* Na2CoH5 in P4/mmm: r2SCAN with independent particles and r2SCAN's gap, where absorption reaches 1 per μm (remark: by direct transitions alone, 0.68 eV above the indirect gap) optical absorption edge taken at α = 1 μm⁻¹ 1.70 eV
* monoclinic Mo₂O₆·H₂O in P2₁: r2SCAN, of the electrons alone, at long wavelengths double refraction 0.262, refractive index n 2.018
* 2H-YCuO₂: r²SCAN density 5.00 g/cm^3, decomposition energy (negative if stable) 17 meV per atom, cohesive energy 6.02 eV/atom
* orthorhombic Li₂Pt₂ZnGe₂ in Pmm2: GGA-PBEsol magnetic moment 0.00 μ_B/atom
* trigonal CaIn₃P₃ in P3m1: r²SCAN cell volume per atom 25.1 Å³/atom
* Ca4AsCl5 in P-3m1, gap: HSE06, wavelength: 589, thickness: 500: HSE06 (with r2SCAN's spin-orbit coupling added) theoretical electronic band gap E_g with SOC included 3.03 eV, theoretical offset of the smallest direct gap above the band gap in the presence of spin-orbit interaction 0.00 eV
* alpha-Al₂O₃ in R3̄c: HSE theoretical lowest direct bandgap 8.16 eV, density 4.00 g/cm^3, decomposition energy (negative if stable) -342 meV per atom; vs experiment: band gap 8.7 eV (hR10, ceramic, >99% purity), density 3.98 g/cm³ (sapphire, 293 K)
* orthorhombic Ti₂O₃(OH)₂·2H₂O in Fmm2: r2SCAN+rVV10 heat of formation -1.93 eV/atom
* monoclinic NbSe₃ in P2₁/m: r²SCAN magnetic moment 0.00 μ_B/atom
* tetragonal NaAg₂As₂ in I4/mmm: r²SCAN heat of formation -0.18 eV/atom
* hexagonal Sr(OH)Cl in P6₃mc: HSE theoretical lowest direct bandgap 6.59 eV
* HfTaAlC in P-6m2: phonons alone in PBEsol, at 300 K electron MFP at 300 K 8.8 nm
* monoclinic NaLiWO₄ in Cc: r²SCAN cell volume per atom 15.5 Å³/atom
* trigonal Sc₄SnCN₂ in P3m1: GGA-PBEsol smallest principal value of the phonon-limited resistivity tensor at 300 K 14.07 μΩ·cm, ratio of the resistivity along the least conductive direction to that along the most conductive 56.05, line resistivity at 8 nm linewidth and 300 K (square cross-section) 24.9 μΩ·cm
* hexagonal PuCl₃ in P6₃/m: time-dependent LDA position of the main maximum of −Im(1/ε) in TD-DFT 27.9 eV
* rhombohedral Li₈ThO₆ in R3̄: HSE theoretical lowest direct bandgap 6.33 eV
* tetragonal K₄Na₂O in I4/mmm: rev-vdW-DF2 magnetic moment 0.00 μ_B/atom
* cubic KIO₃ in Pa3̄: a learned potential, harmonic, on a structure that the potential relaxed and DFT didn't minimum optical mode frequency at Γ from a machine-learning force field (MLFF, imaginary modes negative) -79 1/cm, MLIP highest zone-center phonon frequency without the non-analytical correction 828 1/cm, minimum phonon frequency over cell-doubling q-points with a machine-learned interatomic potential (negative values denote imaginary frequencies) -78 1/cm, imaginary soft-mode frequency from an ML potential (most negative value, 0 if none) -79 1/cm, maximum phonon frequency (machine-learning potential) 832 1/cm
* Mg2(CO3)I2 in P321: r²SCAN heat of formation -1.75 eV/atom
* LiNiH3 in Pm-3m: r²SCAN electrical resistivity due to phonon scattering at 300 K in the direction of highest conductivity, calculated with r²SCAN 3.60 μΩ·cm, ρ_max/ρ_min over crystal directions in r2SCAN 1, r2SCAN electron-phonon resistivity at 77 K in the Ziman approximation 0.12 μΩ·cm, phonon-limited temperature coefficient of resistivity α (r2SCAN, 300 K) 0.667 % per K, Drude mean free time of electrons at 300 K from the r2SCAN functional 34.6 fs, ħω_p (r²SCAN) 6.27 eV
* ThRhAu in P4/nmm: r²SCAN heat of formation -0.86 eV/atom
* LuSI in Pmmn: HSE theoretical lowest direct bandgap 3.33 eV
* KBi2CuS4 in C2/m: r2SCAN+rVV10 cell volume per atom 24.6 Å³/atom; vs experiment: KBi2CuS4 (Cmc21): volume 24.71 Å³/atom (diffraction)
* monoclinic NICl in C2/m: r2SCAN+rVV10 principal component of the electric field gradient at the iodine nucleus 188.07 10²¹ V/m², η_Q(I) 0.04, ¹²⁷I NQR frequency ν_2 (±3/2 ↔ ±5/2) 938.3 MHz